{"formula": "SnZrSe2Te2", "sg": "Cm, #8", "xc": "r²SCAN+D3(BJ)", "lattice constant a [Å]": 14.86, "lattice constant b [Å]": 3.854, "lattice constant c [Å]": 7.010, "density [g/cm³]": 5.832, "mean distance to the nearest neighbour [Å]": 2.745, "β of the conventional cell [°]": 117.9}
{"formula": "C4H4N8O2", "sg": "P2_1/c, #14", "case": "under an applied pressure of 6 GPa", "xc": "r²SCAN+D3(BJ)", "lattice constant a [Å]": 7.334, "lattice constant b [Å]": 6.073, "lattice constant c [Å]": 7.171, "density [g/cm³]": 2.208, "mean distance to the nearest neighbour [Å]": 1.167, "shortest distance from C to its first shell of neighbours [Å]": 1.070, "measured": "C4H4N8O2 (P21/c): a = 7.581, b = 6.325, c = 7.891 Å (single crystal, 153 K, single-crystal X-ray diffraction, on the paper's own axes)"}
{"formula": "CmS2", "sg": "P2_1/m, #11", "case": "-0.8% strain applied along the [001] axis", "xc": "GGA-PBEsol", "lattice constant a [Å]": 3.871, "lattice constant b [Å]": 3.846, "lattice constant c [Å]": 7.842, "density [g/cm³]": 8.851, "mean distance to the nearest neighbour [Å]": 2.789, "shortest distance from Cm to its first shell of neighbours [Å]": 2.819}
{"formula": "HfAu5Zn4", "sg": "P4/mmm, #123", "xc": "r²SCAN", "lattice constant a [Å]": 3.145, "lattice constant c [Å]": 16.51, "density [g/cm³]": 14.48, "mean distance to the nearest neighbour [Å]": 2.754, "shortest distance from Zn to its first shell of neighbours [Å]": 2.732, "longest distance from Zn to its first shell of neighbours [Å]": 2.750}
{"formula": "Ca3Mg2Au2P4", "sg": "P-3m1", "xc": "r²SCAN", "lattice constant a [Å]": 4.250, "lattice constant c [Å]": 14.91, "density [g/cm³]": 4.889, "mean distance to the nearest neighbour [Å]": 2.665, "shortest distance from P to its first shell of neighbours [Å]": 2.454, "longest distance from P to its first shell of neighbours [Å]": 3.031}
{"formula": "CaAu2Sn7", "sg": "I4/mmm, #139", "case": "+1.5% strain applied along the [001] axis", "xc": "r²SCAN", "lattice constant a [Å]": 4.676, "lattice constant c [Å]": 24.10, "density [g/cm³]": 7.973, "mean distance to the nearest neighbour [Å]": 2.998, "shortest distance from Sn to its first shell of neighbours [Å]": 2.900, "longest distance from Sn to its first shell of neighbours [Å]": 3.440}
{"formula": "pyrochlore-type In2Si2O7", "xc": "HSE", "lattice constant a [Å]": 9.416, "density [g/cm³]": 6.330, "mean distance to the nearest neighbour [Å]": 1.861, "shortest distance from In to its first shell of neighbours [Å]": 2.039, "longest distance from In to its first shell of neighbours [Å]": 2.039, "measured": "a = 9.413 Å (powder, X-ray diffraction); In2Si2O7 (C2/m): density 5112 kg/m³, or 5.112 g/cm³"}
{"formula": "BaYBi", "sg": "I4/mmm, #139", "xc": "r²SCAN", "lattice constant a [Å]": 4.988, "lattice constant c [Å]": 18.29, "density [g/cm³]": 6.353, "mean distance to the nearest neighbour [Å]": 3.437}
{"formula": "Ba2ZrSTe2Se", "sg": "Immm", "xc": "r²SCAN", "lattice constant a [Å]": 5.021, "lattice constant b [Å]": 5.245, "lattice constant c [Å]": 17.61, "density [g/cm³]": 5.243, "mean distance to the nearest neighbour [Å]": 2.916}
{"formula": "Cu2ZnGeSe4", "sg": "Pmn2_1, #31", "case": "biaxially strained by +1.6% in the (100) plane", "xc": "r²SCAN", "lattice constant a [Å]": 7.746, "lattice constant b [Å]": 6.943, "lattice constant c [Å]": 6.607, "density [g/cm³]": 5.430, "mean distance to the nearest neighbour [Å]": 2.417, "shortest distance from Cu to its first shell of neighbours [Å]": 2.413, "measured": "unstrained Cu2ZnGeSe4 (tetragonal): density 5.52 g/cm³ (calculated from X-ray cell)"}
{"formula": "Cs2TlAlCl6", "sg": "Fm-3m, #225", "xc": "HSE", "lattice constant a [Å]": 10.85, "density [g/cm³]": 3.696, "mean distance to the nearest neighbour [Å]": 2.714, "shortest distance from Cl to its first shell of neighbours [Å]": 2.335, "longest distance from Cl to its first shell of neighbours [Å]": 2.335}
{"formula": "CuClI", "sg": "P-1, #2", "xc": "r²SCAN+D3(BJ)", "lattice constant a [Å]": 4.099, "lattice constant b [Å]": 6.457, "lattice constant c [Å]": 6.690, "density [g/cm³]": 4.864, "mean distance to the nearest neighbour [Å]": 2.373, "shortest distance from Cl to its first shell of neighbours [Å]": 2.284}
{"formula": "NiZnC6N6", "sg": "Fm-3m, #225", "xc": "GGA-PBEsol", "lattice constant a [Å]": 10.25, "density [g/cm³]": 1.729, "mean distance to the nearest neighbour [Å]": 1.280}
{"formula": "V3Al", "sg": "P4/mmm", "xc": "r²SCAN", "lattice constant a [Å]": 3.070, "lattice constant c [Å]": 5.844, "density [g/cm³]": 5.420, "mean distance to the nearest neighbour [Å]": 2.581}
{"formula": "HfZrTa2NbC5", "sg": "Imm2, #44", "case": "biaxially strained by +1.5% in the (001) plane", "xc": "r²SCAN", "lattice constant a [Å]": 3.263, "lattice constant b [Å]": 4.611, "lattice constant c [Å]": 15.96, "density [g/cm³]": 10.85, "mean distance to the nearest neighbour [Å]": 2.262, "shortest distance from Ta to its first shell of neighbours [Å]": 2.243}
{"formula": "ordered Cd0.2Hg0.8Se0.4Te0.6", "sg": "C2/m, #12", "xc": "GGA-PBEsol", "lattice constant a [Å]": 13.77, "lattice constant b [Å]": 4.142, "lattice constant c [Å]": 10.21, "density [g/cm³]": 9.476, "mean distance to the nearest neighbour [Å]": 2.880, "β of the conventional cell [°]": 118.8}
{"formula": "Pt8Al", "sg": "I4/mmm, #139", "xc": "r²SCAN", "lattice constant a [Å]": 8.323, "lattice constant c [Å]": 3.914, "density [g/cm³]": 19.45, "mean distance to the nearest neighbour [Å]": 2.721}
{"formula": "Mn4CuPdNi2", "sg": "Cmmm, #65", "case": "under an applied pressure of 10 GPa", "xc": "GGA-PBEsol", "lattice constant a [Å]": 4.893, "lattice constant b [Å]": 9.827, "lattice constant c [Å]": 3.610, "density [g/cm³]": 9.701, "mean distance to the nearest neighbour [Å]": 2.378, "mean distance from the Cu site to its 12 nearest neighbours [Å]": 2.495}
{"formula": "NbRuCoPt", "sg": "Pmmm, #47", "case": "biaxially strained by +1.5% in the (001) plane", "xc": "r²SCAN", "lattice constant a [Å]": 3.798, "lattice constant b [Å]": 3.828, "lattice constant c [Å]": 3.908, "density [g/cm³]": 13.09, "mean distance to the nearest neighbour [Å]": 2.696, "shortest distance from Nb to its first shell of neighbours [Å]": 2.696}
{"formula": "HfNb3Si2Ge2", "sg": "Pm, #6", "xc": "r²SCAN", "lattice constant a [Å]": 5.107, "lattice constant b [Å]": 3.751, "lattice constant c [Å]": 6.850, "density [g/cm³]": 8.335, "mean distance to the nearest neighbour [Å]": 2.548, "β of the conventional cell [°]": 90.47}
{"formula": "ordered In0.6Ga0.4P0.4As0.6", "sg": "Imm2, #44", "case": "biaxially strained by -2.4% in the (010) plane", "xc": "HSE", "lattice constant a [Å]": 4.023, "lattice constant c [Å]": 28.66, "density [g/cm³]": 5.281, "mean distance to the nearest neighbour [Å]": 2.478, "shortest distance from P to its first shell of neighbours [Å]": 2.382, "longest distance from P to its first shell of neighbours [Å]": 2.539}
{"formula": "CuFeBr2I2", "sg": "C2, #5", "xc": "HSE", "lattice constant a [Å]": 8.901, "lattice constant b [Å]": 11.07, "lattice constant c [Å]": 6.171, "density [g/cm³]": 4.015, "mean distance to the nearest neighbour [Å]": 2.451, "β of the conventional cell [°]": 133.5}
{"formula": "L10 NiFe", "sg": "P4/mmm", "case": "+1.5% uniaxial strain along [110]", "xc": "GGA-PBEsol", "lattice constant a [Å]": 2.477, "lattice constant c [Å]": 3.524, "density [g/cm³]": 8.803, "mean distance to the nearest neighbour [Å]": 2.470, "shortest distance from Fe to its first shell of neighbours [Å]": 2.470, "longest distance from Fe to its first shell of neighbours [Å]": 2.498, "measured": "unstrained NiFe (tetrataenite, P4/mmm): a = 2.533, c = 3.582 Å (X-ray diffraction), density 8.275 g/cm³ (calculated from cell)"}
{"formula": "BaCuTe2", "sg": "P4/nmm, #129", "case": "biaxially strained by +1% in the (001) plane", "xc": "r²SCAN", "lattice constant a [Å]": 4.958, "lattice constant c [Å]": 10.25, "density [g/cm³]": 6.012, "mean distance to the nearest neighbour [Å]": 2.836, "shortest distance from Cu to its first shell of neighbours [Å]": 2.552, "longest distance from Cu to its first shell of neighbours [Å]": 2.725}
{"formula": "CaB4O7", "sg": "Cmcm, #63", "case": "biaxially strained by +3.6% in the (001) plane", "xc": "r²SCAN", "lattice constant a [Å]": 11.44, "lattice constant b [Å]": 7.170, "lattice constant c [Å]": 5.106, "density [g/cm³]": 3.099, "mean distance to the nearest neighbour [Å]": 1.516, "shortest distance from B to its first shell of neighbours [Å]": 1.385}
{"formula": "H2Ca2O3", "sg": "P-3m1", "xc": "r²SCAN+rVV10", "lattice constant a [Å]": 3.473, "lattice constant c [Å]": 7.870, "density [g/cm³]": 2.629, "mean distance to the nearest neighbour [Å]": 1.564, "shortest distance from Ca to its first shell of neighbours [Å]": 2.330, "longest distance from Ca to its first shell of neighbours [Å]": 2.432}
{"formula": "ordered Sn0.25Ge0.75", "sg": "R3m, #160", "case": "under an applied pressure of 0.5 GPa", "xc": "r²SCAN", "lattice constant a [Å]": 4.168, "lattice constant c [Å]": 40.87, "density [g/cm³]": 5.454, "mean distance to the nearest neighbour [Å]": 2.514, "shortest distance from Sn to its first shell of neighbours [Å]": 2.588, "longest distance from Sn to its first shell of neighbours [Å]": 2.647}
{"formula": "TiMnO3-II", "case": "biaxially strained by -1.6% in the (0001) plane", "xc": "r²SCAN", "lattice constant a [Å]": 5.093, "lattice constant c [Å]": 14.02, "density [g/cm³]": 4.771, "mean distance to the nearest neighbour [Å]": 1.906, "shortest distance from Mn to its first shell of neighbours [Å]": 2.068, "longest distance from Mn to its first shell of neighbours [Å]": 2.223, "measured": "unstrained TiMnO3 (II, R3c): a = 5.205, c = 13.699 Å (298 K); unstrained TiMnO3 (LiNbO3 structure (TiMnO3-II), R3c): density 4.68 g/cm³"}
{"formula": "Zr3AlN", "sg": "Cmcm, #63", "case": "+1.5% strain applied along the [001] axis", "xc": "r²SCAN", "lattice constant a [Å]": 3.361, "lattice constant b [Å]": 11.49, "lattice constant c [Å]": 9.123, "density [g/cm³]": 5.930, "mean distance to the nearest neighbour [Å]": 2.399, "shortest distance from Zr to its first shell of neighbours [Å]": 2.257, "measured": "Zr3AlN (Cmcm): a = 3.369, b = 11.498, c = 8.982 Å (single crystal, single-crystal X-ray diffraction, on the paper's own axes)"}
{"formula": "VFe5S8", "sg": "Pm, #6", "case": "under an applied pressure of 5 GPa", "xc": "r²SCAN", "lattice constant a [Å]": 8.477, "lattice constant b [Å]": 3.189, "lattice constant c [Å]": 8.594, "density [g/cm³]": 4.773, "mean distance to the nearest neighbour [Å]": 2.189, "shortest distance from V to its first shell of neighbours [Å]": 2.188}
{"formula": "MoRh6Sn", "sg": "P4/mmm, #123", "case": "biaxially strained by +2% in the (001) plane", "xc": "r²SCAN", "lattice constant a [Å]": 3.951, "lattice constant c [Å]": 7.635, "density [g/cm³]": 11.59, "mean distance to the nearest neighbour [Å]": 2.708, "shortest distance from Mo to its first shell of neighbours [Å]": 2.680, "longest distance from Mo to its first shell of neighbours [Å]": 2.794}
{"formula": "MnCoFe2", "sg": "P4/mmm, #123", "case": "-0.75% strain applied along the [001] axis", "xc": "GGA-PBEsol", "lattice constant a [Å]": 2.777, "lattice constant c [Å]": 5.600, "density [g/cm³]": 8.676, "mean distance to the nearest neighbour [Å]": 2.409, "shortest distance from Co to its first shell of neighbours [Å]": 2.415, "longest distance from Co to its first shell of neighbours [Å]": 2.415}